Computed values

compound; space group; case; functional; volume [Å³ per atom]; experiment
CaLaCo4As4; P4/mmm, tetragonal; -; DFT (r2SCAN); 16.8; -
Nb3Pd; Pm-3n; -; DFT (r2SCAN); 17.3; -
Tl2PbZrSe4; C2/c; -; DFT (r2SCAN); 28.8; volume 27.93 Å³/atom (296 K, diffraction)
CrSeCl; Pmmn, orthorhombic; -; r2SCAN+rVV10; 21.4; -
CdRuTe4; P2/m, monoclinic; -; DFT (r2SCAN); 28.2; -
MgZn4O5; P3m1; -; DFT (r2SCAN); 11.8; -
Ti6Al2C; Fm-3m, cubic; spin-unpolarized; DFT (r2SCAN); 15.5; -
CaCu6Ge2; P4/mmm, tetragonal; -; r2SCAN+rVV10; 14.5; -
CuPdF4; P2_1/c, monoclinic; -; DFT (r2SCAN); 13.1; -
BaTeO4; P2_1/c, monoclinic; -; DFT (r2SCAN); 16.9; volume 16.71 Å³/atom (295 K, diffraction)
ScPd2Au; Pmmn, orthorhombic; -; r2SCAN+rVV10; 16.3; -
Ba3Zn4; Cmcm; -; DFT (r2SCAN); 30.9; -
rocksalt HoTe; Fm-3m, cubic; -; DFT (r2SCAN); 28.5; volume 27.98 Å³/atom (diffraction)
Ti2MoIr; Fm-3m, cubic; -; DFT (LDA); 14.4; -
CaMg2Sb2; P-3m1, trigonal; -; DFT (r2SCAN); 28.4; volume 28.51 Å³/atom (diffraction)
Ba6ThO8; Fm-3m, cubic; -; hybrid DFT (HSE06); 21.9; -
Dy6MoO12; R-3, rhombohedral; -; DFT (r2SCAN); 13.4; -
Ag2HgSiSe2S2; C2; -; DFT (r2SCAN); 23.9; -
TaV2C2; R-3m, rhombohedral; -; DFT (LDA); 10.7; -
B2 LiMg; Pm-3m; -; DFT (r2SCAN); 20.3; -
Ni7Si; Fm-3m, cubic; -; DFT (r2SCAN); 10.5; -
Ho2Pt9Ge3; C2/c, monoclinic; -; DFT (r2SCAN); 16.7; -
Ca2Zn3Ge; Pmc21; -; r2SCAN+rVV10; 20.2; -
Nb3Ge; P42/n; -; r2SCAN+rVV10; 17.4; Nb3Ge (Pm-3n): volume 17.25 Å³/atom (diffraction)